First-principles data

With DFT (PBEsol), we obtain for Re substituting for W in WGe2 [I4/mmm] (1 in 9) a ΔE_sub of 0.22 eV.

Calculations on BaSr₃Pd [Cmc2₁, no. 36] with HSE06 hybrid DFT yield a theoretical band gap E_g of 0.00 eV.

Calculations on the Pt₆Ga₈Ge(0001) surface [R3̄, no. 148] (10.5 Å thick layer) with r2SCAN meta-GGA yield a ⟨d_NN⟩ of 2.527 Å, a distance between the top and bottom atomic planes of the slab of 8.811 Å and a closest atom–atom distance of 2.506 Å.

With MACE-MPA-0 (machine-learned potential), we obtain for IrPdSi₂ [Pmc2₁, no. 26] a mean atomic volume of 14.7 Å3/atom.

Calculations on In substituting for Ti (site 2 of 2) in Bi2Ti4O11 [C2/m] (1 in 8) with AM05 (remark: doubtful: it includes the strain energy of another functional's geometry) yield a ΔE_sub of 6.50 eV.

As measured, ZrIn3 (I4/mmm) has a = 4.24 Å (TiAl3 type (DO22), high-temperature form). With r2SCAN meta-GGA, we obtain for ZrIn3 [I4/mmm] a lattice parameter a of 4.255 Å and a c of 9.885 Å.

With DFT-LDA, we obtain for Si(Ge) (site 1 of 2) in La₈Ge₅Bi [I4̄, no. 82] (site fraction 1/10) a density of states N(E) averaged over approximately E_F ± 0.4 eV of 0.624 states/eV per atom.

Calculations on the ScPtAg(1 0 0) surface [P4/nmm, no. 129] (8.7 Å thick layer) with r2SCAN meta-GGA yield a surface energy per unit area of 1.59 J m-2.

With r2SCAN meta-GGA, we obtain for CsYLuBr₇ [Amm2, no. 38] a Debye temperature derived from elastic moduli of 185.4 K.

Calculations on the (110) surface of Y2ZrSb3 [I4/mmm] (12.0 Å film) with r2SCAN meta-GGA yield a work function φ of 3.75 eV.

With HSE06 hybrid DFT, we obtain for neutral Laᵢ in La₄Rh₃ [I4̄3d, no. 220] (28 atoms per supercell) (remark: doubtful: the average over energy may be far from the value at the Fermi level itself, and can even change the other way) a density of states N(E) averaged over approximately E_F ± 0.4 eV of 0.554 states/eV per atom.

Calculations on P(N) in Mn₈N [Fm3̄m, no. 225] (site fraction 1/4) with DFT (PBEsol) (remark: doubtful) yield a density of states N(E) averaged over approximately E_F ± 0.4 eV of 1.088 states/eV per atom, an electron spin polarization in an energy window around E_F of 4.26 %, a total magnetization of the cell of 3.344 μB and a largest atomic spin magnetic moment of 2.346 μB.

Calculations on the (100) surface of BaZn2Sb2 [P4/nmm] (10.1 Å film) with r2SCAN meta-GGA yield a density of states N(E) averaged over approximately E_F ± 0.2 eV of 0.341 states/eV per atom.

With DFT (PBEsol), we obtain for Al₅AsP₃Sb [Cm, no. 8] a B_0 of 75 GPa.

Measurements on LiI (Fm-3m) find a formation enthalpy of -270.3 kJ/mol (cubic, 298 K). With HSE06 hybrid DFT, we obtain for LiI [Fm3̄m, no. 225] a ΔE_f of -1.39 eV atom⁻¹.

Calculations on a (110)-oriented film of PdCuZnAl (with a thickness of about 11 Å) with DFT-LDA yield a density of states N(E) averaged over approximately E_F ± 0.2 eV of 0.323 states/eV per atom.

With HSE06 hybrid DFT, we obtain for Ag2PbMnCl6 [R-3] a mean atomic volume of 26.7 Å3/atom.

Calculations on Si(Al) in Hf₂WAl₃ [R3̄m, no. 166] (site fraction 1/12) with DFT (PBEsol) yield a density of states N(E) averaged over approximately E_F ± 0.4 eV of 0.625 states/eV per atom.

With HSE12s, we obtain for the (101) surface of Rh5Zn [P4/mmm] (13.1 Å film) a work function φ of 4.60 eV.

With r2SCAN meta-GGA, we obtain for Bi(Sn) in MgCu₂SnTe₄ [I4̄2m, no. 121] (site fraction 1/4) a ΔE_sub of 0.80 eV.

Calculations on MnPd₃Pt₂ [C2, no. 5] with LDA (VWN) (remark: not the ground state) yield a density of states N(E) averaged over approximately E_F ± 0.4 eV of 1.135 states/eV per atom, an electron spin polarization in an energy window around E_F of 23.36 % and a largest atomic spin magnetic moment of 3.842 μB.

Calculations on Ge(Mn) in Rb₂MnF₅ [P4/mmm, no. 123] (site fraction 1/4) with BEEF-vdW (remark: doubtful: it includes the strain energy of another functional's geometry) yield a ΔE_sub of 0.90 eV.

Experiment gives BaTaNO2 (alloy, Pm-3m) a band gap of 1.89 eV (diffuse reflectance). Calculations on BaTaNO2 [Imma] with r2SCAN meta-GGA yield a theoretical band gap E_g of 0.81 eV.

Calculations on a neutral Pt-on-Mn antisite in BaMnPtO6 [P312] (54-atom cell) with HSE06 hybrid DFT yield a theoretical maximum gap around the Fermi energy of 0.739 eV, a theoretical E_gap (HOMO-LUMO) of 0.739 eV, a total magnetization of the cell of 3 μB and a largest atomic spin magnetic moment of 2.666 μB.